Calculated properties

Experiment gives V2ZnO4 (Fd-3m) a volume of 10.62 Å³/atom (diffraction).
Q: What does r²SCAN+rVV10 give for V₂ZnO₄ in Fd-3m, no. 227 (remark: not the ground state)?
A: The average volume per atom is 10.4 A^3/atom.

Q: What does MACE-MPA-0 (machine-learned potential) give for AlTaTiC in P-6m2, no. 187?
A: The average volume per atom is 14.1 A^3/atom.

When unstrained SrAl2O4 (P21) is measured, the volume is 13.71 Å³/atom (diffraction).
Task: estimate the r2SCAN result for SrAl₂O₄ (strontium aluminate) in C2, no. 5 (-0.75% biaxial strain parallel to (010)).
Answer: average volume per atom 13.7 A^3/atom

Task: estimate the SevenNet-l3i5+D3(BJ) (machine-learned potential) result for ordered Zn₀.₅Hg₀.₅S in P3m1, no. 156.
Answer: average volume per atom 22.7 A^3/atom

Q: What does PBEsol give for PbZrO₄ in I-4m2, no. 119?
A: The average volume per atom is 15.2 A^3/atom.

Q: What does optPBE-vdW give for PbZnS2 in Pmn21?
A: The average volume per atom is 25.7 A^3/atom.

Task: estimate the WC result for Ag₂PbS₂ in P-3m1, no. 164.
Answer: average volume per atom 21.7 A^3/atom

Q: What does r²SCAN+rVV10 give for HfTiSSe₃ in P3m1, no. 156 (at p = 1 GPa)?
A: The average volume per atom is 22.3 A^3/atom.

Q: What does TPSS give for Hg₃MgSe₃Te in Pmm2, no. 25?
A: The average volume per atom is 31.1 A^3/atom.

Q: What does PBEsol give for TlCs₃F₄ in R3m, no. 160 (-2% biaxial strain parallel to (0001))?
A: The average volume per atom is 25.3 A^3/atom.

Q: What does PBEsol give for AlZn₂LiO₄ in I-42m, no. 121?
A: The average volume per atom is 10.9 A^3/atom.

Q: What does PBEsol give for RbNbS3 in Amm2?
A: The average volume per atom is 23.5 A^3/atom.

Q: What does SevenNet-0 (machine-learned potential) give for ZnRhF6 in R-3 (+2.4% biaxial strain in the (0001) plane)?
A: The average volume per atom is 13.8 A^3/atom.

Q: What does MS-B86bl give for Ga₄As₃N in P-43m, no. 215?
A: The average volume per atom is 19.8 A^3/atom.

Task: estimate the r2SCAN result for TaRhCoZn in I-4m2 (at 10 GPa).
Answer: average volume per atom 13.1 A^3/atom

Measurements on NaBO2 (R-3c) find a volume of 11.08 Å³/atom (diffraction).
Task: estimate the HSE06+D3 result for NaBO₂ (sodium metaborate) in C2/c, no. 15.
Answer: average volume per atom 10.6 A^3/atom